NiFeSe4 [P2_1/c, No. 14] by r2SCAN+rVV10 -> V/N 17 Å³/atom
Tl4GeTe3 [Cc, No. 9] by r2SCAN+rVV10 -> V/N 32 Å³/atom
Cs3Pr2Te5 [Pmm2, No. 25] by DFT-PBE -> formation energy from the elements -1.3 eV/atom
CsScS2 [I-42d, No. 122] by r2SCAN+rVV10 -> V/N 33 Å³/atom
NaF2 [C2/m, No. 12] by r2SCAN+rVV10 -> V/N 13 Å³/atom
PtP2H2 [Fd-3m] by r2SCAN+rVV10 -> magnetic moment per atom 0.0 μB/atom
LaHBr2 [P63/mmc] by optB86b-vdW -> formation energy from the elements -1.7 eV/atom
(PHF2)(HPOF2) [P-1, No. 2] by r2SCAN+rVV10 -> calculated direct band gap 5.00 eV
Tl2NiPdF6 [Fm-3m, No. 225] by DFT-PBE -> D_calc 7.45 g/cm3, energy relative to the most stable decomposition products 3 meV per atom, cohesive energy (E_coh) 3.53 eV/atom
KCu4SnSe4 [P4/mmm, No. 123] by DFT-r2SCAN -> formation energy from the elements -0.4 eV/atom
AgFeOF2 [P6_3/mmc, No. 194] by r2SCAN+U -> V/N 13 Å³/atom
Mn2NiCuAs2 [Pmn21] by DFT-r2SCAN -> formation energy from the elements -0.3 eV/atom
ZnGa2GeN4 [P-42m, No. 111] by r2SCANh -> calculated direct band gap 2.55 eV, D_calc 6.16 g/cm3, energy relative to the most stable decomposition products 33 meV per atom [measured: ZnGa2GeN4 (alloy, P63mc): band gap = 3.02 eV]
MnPdO4 [P2_1/c, No. 14] by r2SCAN+U+rVV10 -> maximum on-site magnetic moment 2.55 μB, magnetization 0.00 T, energy of the lowest non-ferromagnetic order relative to the ferromagnetic state -6 meV per magnetic atom
Na2In2GeS6 [Fdd2, No. 43] by r2SCAN+rVV10 -> D_calc 3.23 g/cm3, energy relative to the most stable decomposition products 56 meV per atom, cohesive energy (E_coh) 3.60 eV/atom [measured: Na2In2GeS6 (monoclinic, Cc): density = 3.256 g/cm³ (from X-ray cell)]
Rb2ZrSe6 [P3, No. 143] by r2SCAN+rVV10 -> calculated energy band gap 1.7 eV
VReO6 [Pc, No. 7] by DFT-HSE06 -> calculated direct band gap 2.63 eV
LuSi2 [I4_1/amd, No. 141] by DFT-PBE -> V/N 19 Å³/atom [measured: LuSi2 (P6/mmm): volume = 16.44 Å³/atom (diffraction)]
Sr2MnVO6 [Fm-3m, No. 225] by DFT-r2SCAN -> formation energy from the elements -2.8 eV/atom
Rb2NaCoH6 [Fm-3m] by DFT-PBE -> magnetic moment per atom 0.0 μB/atom
α-FeSO4 [Cmcm, No. 63] by r2SCANh -> electronic band gap (r2SCANh hybrid meta-GGA) 2.73 eV, difference between the direct and fundamental band gaps (r2SCANh) 0.00 eV
ThCo3Cu2 [P6/mmm, No. 191], double counting: fixed, kelvin: 600 by PBEsol+DMFT at 600 K with a fixed double counting, paramagnetic -> Eg (DMFT, paramagnetic) 0.0 eV, mass enhancement m*/m from DFT+DMFT 2.2, linear specific-heat coefficient γ (DMFT, per f.u.) 65.2 mJ/(mol K²), DMFT long-time local moment along one axis in the paramagnetic state, maximum over sites 0.6 μB, largest single-axis instantaneous local moment from dynamical mean-field theory 1.55 μB
FeO [Cccm, No. 66], transition: Néel by r2SCAN+U linear response -> paramagnetic Curie temperature θp from linear-response theory -610 K [measured: FeO (fcc Fe sublattice, Fm-3m): Curie-Weiss temperature = -570 K]
Cd2MnBr6 [P-31m] by r2SCAN+rVV10 -> D_calc 5.00 g/cm3, energy relative to the most stable decomposition products 3 meV per atom, cohesive energy (E_coh) 2.77 eV/atom